First-principles data

- W2MoSe2Te4 (#187), neutral native tungsten interstitial (W_i), 36-atom cell: rVV10 (remark: doubtful: the moment doesn't fit the electron count, so bands are partly filled on this k-mesh) cell spin magnetic moment 0.665 μ_B, maximum site-projected spin moment 0.087 μ_B
- ordered SrCuInSe2.5S0.5 (#8): r2SCAN meta-GGA mean S NN distance 2.322 Å, mean Se NN distance 2.470 Å
- Zr6ZnSb2 (#189): HSE06 hybrid DFT (remark: doubtful: it includes the strain energy of another functional's geometry) E_f -0.64 eV atom⁻¹
- Na2CdSnS4 (#82), lithium substitutional on sodium (Li_Na) (site 2 of 2), 1 in 8: r2SCAN+D3(BJ) substitution energy E_sub 0.15 eV
- ordered GaTe0.5S0.5 (#8), silicon substitutional on gallium (Si_Ga) (site 1 of 6), 1 in 18: r2SCAN+D3(BJ) (remark: doubtful) substitution energy E_sub 1.60 eV
- SC16 gallium(III) arsenide, phosphorus substitutional on arsenic (P_As), 1 in 16: r2SCAN50 theoretical width of the largest electronic gap close to EF 1.911 eV, theoretical highest occupied to lowest unoccupied eigenvalue gap 1.911 eV; vs experimental value: undoped GaAs (zincblende, F-43m): band gap = 1.42 eV (300 K, spectroscopic ellipsometry)
- wurtzite-derived Mg2PN3, manganese substitutional on magnesium (Mn_Mg), 1 in 16: HSE06 hybrid DFT theoretical width of the largest electronic gap close to EF 4.356 eV, theoretical highest occupied to lowest unoccupied eigenvalue gap 4.356 eV, cell spin magnetic moment 5 μ_B, maximum site-projected spin moment 4.224 μ_B; vs experimental value: undoped Mg2PN3 (Cmc21): band gap = 5.0 eV (powder, diffuse reflectance)
- Hf5ZrN6 (#155), neutral vacancy on the zirconium sublattice (V_Zr), 48-atom cell, from the pure elements: HSE06 hybrid DFT (remark: doubtful: it includes the strain energy of another functional's geometry) formation energy 3.84 eV
- FeCo8Ni3 (10-10) surface (#162), 3.7 Å film: r2SCAN meta-GGA γ_surf 2.57 J/m2
- BaMg2 (10-10) surface (#194), 11.3 Å film: DFT (PBEsol) work function φ 2.47 eV
- tantalum disilicide (#151), gold substitutional on tantalum (Au_Ta), 1 in 9: HSE06 hybrid DFT substitution energy E_sub 4.24 eV
- Cd5ZnS2Se4 (#8), neutral native sulfur interstitial (S_i), 36-atom cell, from the pure elements: r2SCAN meta-GGA formation energy 1.07 eV
- MgHf2C (11-20) surface (#166), 8.1 Å film: HSE06 hybrid DFT work function φ 3.38 eV
- Na4UO5 (I4/m), neutral Na vacancy, 40-atom cell: DFT (PBEsol) mean outward relaxation of the nearest neighbours around the defect 0.102 Å, maximum atomic displacement in the host lattice 0.155 Å
- lithium arsenide (0001) surface (#194), 11.7 Å film: rev-vdW-DF2 theoretical lowest direct band-gap energy E_dir 1.138 eV
- Ta4NbW (P4/mmm), (110) surface, 9.2 Å film: DFT (PBEsol) γ_surf 2.68 J/m2
- ordered Mg0.5Hg0.5S (#8): r2SCAN meta-GGA elastic Debye temperature θD 237.1 K
- L12 Fe3Pt (#221), tantalum substitutional on iron (Ta_Fe), 1 in 24: r2SCAN meta-GGA (remark: doubtful: the cells may differ in a second way, such as a distortion that only some of them made, so their differences needn't come from the stated change) average DOS within approximately ±0.4 eV of the Fermi level 0.748 states/eV per atom, degree of spin polarisation around EF -69.97 %, cell spin magnetic moment 69.31 μ_B, maximum site-projected spin moment 3.238 μ_B
- SnI2O6F2 (#4): HSE06+D3 mean spacing of neighbouring layers 5.050 Å
- theta-TaN (P-6m2), Nb substituting for Ta, 25% Nb: WC average DOS within approximately ±0.4 eV of the Fermi level 0.088 states/eV per atom
- La5AlSe8 (I-4), neutral Se vacancy (site 2 of 2), 28-atom cell, from the pure elements: SevenNet-0 (machine-learned potential) formation energy 3.17 eV
- MoCoGa (#107), neutral molybdenum-on-gallium antisite defect (Mo_Ga), 27-atom cell: r2SCAN meta-GGA average DOS within approximately ±0.4 eV of the Fermi level 0.581 states/eV per atom, degree of spin polarisation around EF 5.61 %, maximum site-projected spin moment 1.176 μ_B
- Co2Se3, (0001) film, about 10 Å thick: PBEsol+SOC (remark: doubtful: the cells may differ in a second way, such as a distortion that only some of them made, so their differences needn't come from the stated change) work function φ 4.81 eV
- BaAuIn2Ge (#107): r2SCAN meta-GGA lattice constant a 4.691 Å, unit-cell parameter c 11.78 Å, volumetric mass density 8.157 g/cm³, average nearest-neighbor distance ⟨dNN⟩ 2.856 Å, minimum interatomic distance 2.576 Å
- K3LaF6 (010) surface (#12), 13.3 Å film: HISS+SOC theoretical bandgap 8.07 eV
- NbRuNiAl (100) surface (#119), 4.0 Å film: HSE06 hybrid DFT theoretical bandgap 0.00 eV
- MnPt4Ni5 (#83), neutral vacancy on the nickel sublattice (V_Ni) (next to 4 Ni and 8 Pt), 30-atom cell: PBEsol+DMFT maximum PM-phase persistent d-shell moment 3.668 μ_B, maximum short-time (τ = 0) d-shell moment 3.809 μ_B
- Hf2RhZn (#123): SevenNet-0 (machine-learned potential) cell volume per atom 17.8 Å^3/atom
- NiCu (001) surface (#12), 8.5 Å film: vdW-DF-cx work function φ 4.65 eV
- CaMg5Ga2 (#71), cadmium substitutional on gallium (Cd_Ga), 1 in 6: AM05 average DOS within approximately ±0.4 eV of the Fermi level 0.354 states/eV per atom
- InAsS3 (#62), silicon substitutional on arsenic (Si_As), 1 in 8: HSE06+D3(BJ) (remark: doubtful: it includes the strain energy of another functional's geometry) substitution energy E_sub 0.20 eV
- Pt4NaNi11 (#38), close pair: r2SCAN+rVV10 average DOS within approximately ±0.4 eV of the Fermi level 1.012 states/eV per atom, degree of spin polarisation around EF -68.96 %, cell spin magnetic moment 20.7 μ_B, maximum site-projected spin moment 0.968 μ_B, pair binding energy (negative = bound) -0.340 eV